DFT results

According to DFT (r2SCAN), AlScBa2O5 in Cm has an electron mass (at 3° from a) of 0.66 m_e, an electron mass (along b) of 0.79 m_e and an electron mass (at 3° from the normal to the ab plane) of 1.0 m_e. According to r2SCAN+U+rVV10, MnFr3Br5 in I4/mcm has an electron mass (in the ab plane) of 0.33 m_e and an electron mass (along c) of 0.31 m_e. At the r2SCAN+U level, AlCoY2O6 in P2_1/c shows an electron mass (along b) of 2.8 m_e, an electron mass (at 13° from the normal to the bc plane) of 4.3 m_e and an electron mass (at 13° from c) of 4.5 m_e. At the DFT (r2SCAN) level, Pu2Li2KO7 in C2/m shows an electron mass (along b) of 1.5 m_e and an electron mass (along c) of 30 m_e. At the r2SCAN+rVV10 level, AsO2 in Pnma shows an electron mass (along b) of 0.61 m_e, an electron mass (along c) of 1.1 m_e and an electron mass (along a) of 2.3 m_e. At the r2SCAN+rVV10 level, GeSe2 in Ibam shows an electron mass (along b) of 0.41 m_e, an electron mass (along c) of 0.52 m_e and an electron mass (along a) of 0.56 m_e. At the r2SCAN+rVV10 level, C18H11F in P2_1 shows an electron mass (along b) of 2.0 m_e and an electron mass (normal to the bc plane) of 16 m_e. According to r2SCAN+U, Ti2LaSrO6 in Pc has an electron mass (along b) of 0.78 m_e, an electron mass (at 10° from a) of 0.92 m_e and an electron mass (at 10° from the normal to the ab plane) of 2.2 m_e. At the DFT (r2SCAN) level, CoKS2 in P-3m1 shows an electron mass (in the ab plane) of 0.61 m_e and an electron mass (along c) of 1.6 m_e. According to r2SCAN+rVV10, C7H9BO3 in P21/c has an electron mass (along b) of 1.3 m_e, an electron mass (at 17° from [101]) of 11 m_e and an electron mass (along [10−1]) of 18 m_e. At the r2SCAN+rVV10 level, C13H15NO2 in P-1 shows an electron mass (along a) of 3.1 m_e and an electron mass (at 4° from c) of 39 m_e. At the DFT (r2SCAN) level, IrAg2F6 in C2/m shows an electron mass (at 9° from the normal to the bc plane) of 2.7 m_e, an electron mass (at 9° from c) of 13 m_e and an electron mass (along b) of 22 m_e. At the r2SCAN+U level, Cr2MgGe4O12 in C2 shows an electron mass (at 4° from a) of 1.1 m_e, an electron mass (along b) of 1.6 m_e and an electron mass (at 4° from the normal to the ab plane) of 7.6 m_e. According to r2SCAN+rVV10, AuCs4ICl2 in I4/mmm has an electron mass (in the ab plane) of 0.74 m_e. According to r2SCAN+rVV10, Ba2Np3S8 in C2/m has an electron mass (along c) of 5.1 m_e and an electron mass (along b) of 17 m_e. At the r2SCAN+rVV10 level, CuBaKBr4 in P2_1/m shows an electron mass (at 3° from c) of 0.35 m_e, an electron mass (along b) of 0.36 m_e and an electron mass (at 3° from the normal to the bc plane) of 0.46 m_e. Measurements on GaInP2 (alloy, F-43m) find an electron mass of 0.092 m_e (film, optically detected cyclotron resonance). According to DFT (r2SCAN), CuAu-type GaInP2 has an electron mass (in the ab plane) of 0.11 m_e and an electron mass (along c) of 0.14 m_e. According to r2SCAN+rVV10, CdPuCl6 in C2/m has an electron mass (at 3° from [10−1]) of 5.7 m_e and an electron mass (at 3° from [101]) of 12 m_e. At the r2SCAN+rVV10 level, TlK2RbBr6 in R3 shows an electron mass (in the ab plane) of 1.4 m_e and an electron mass (along c) of 1.1 m_e. At the r2SCAN+rVV10 level, C19H18O3 in P-1 shows an electron mass (along [111]) of 6.1 m_e and an electron mass (at 12° from a) of 34 m_e. According to DFT (r2SCAN), ThFr2F6 in Immm has an electron mass (along a) of 0.42 m_e, an electron mass (along c) of 0.45 m_e and an electron mass (along b) of 0.53 m_e. At the r2SCAN+rVV10 level, CeSb3S6 in P2_1/m shows an electron mass (along b) of 0.29 m_e, an electron mass (normal to the ab plane) of 0.67 m_e and an electron mass (along a) of 4.4 m_e. According to r2SCAN+U, LiMnInCl6 in P42nm has an electron mass (in the ab plane) of 0.74 m_e and an electron mass (along c) of 0.99 m_e. At the DFT (r2SCAN) level, InAgGeS4 in I-4 shows an electron mass (in the ab plane) of 0.26 m_e and an electron mass (along c) of 0.27 m_e. According to DFT (r2SCAN), CaSi6N8 in Imm2 has an electron mass (along b) of 0.85 m_e, an electron mass (along a) of 1.4 m_e and an electron mass (along c) of 3.4 m_e. At the DFT (r2SCAN) level, CsLaPdO3 in C2/m shows an electron mass (along b) of 0.18 m_e, an electron mass (at 7° from the normal to the bc plane) of 2.9 m_e and an electron mass (at 7° from c) of 20 m_e. According to r2SCAN+rVV10, OsPb2F8 in P-1 has an electron mass (at 9° from [10−1]) of 49 m_e. According to DFT (r2SCAN), CuCaGe2O6 in C2/c has an electron mass (at 14° from the normal to the bc plane) of 4.7 m_e, an electron mass (along b) of 5.4 m_e and an electron mass (at 14° from c) of 11 m_e. According to DFT (r2SCAN), Ba2Ta6O15(SeO3)2 in C2/m has an electron mass (along b) of 0.47 m_e, an electron mass (at 4° from a) of 1.8 m_e and an electron mass (at 4° from the normal to the ab plane) of 3.4 m_e. According to r2SCAN+U, Co3FeP4O16 in Pm has an electron mass (normal to the bc plane) of 8.2 m_e. According to r2SCAN+rVV10, RaLiSb in P6_3/mmc has an electron mass (in the ab plane) of 0.35 m_e and an electron mass (along c) of 0.28 m_e. According to r2SCAN+rVV10, C14H18Br2I2N2 in P-1 has an electron mass (at 12° from [1−11]) of 19 m_e.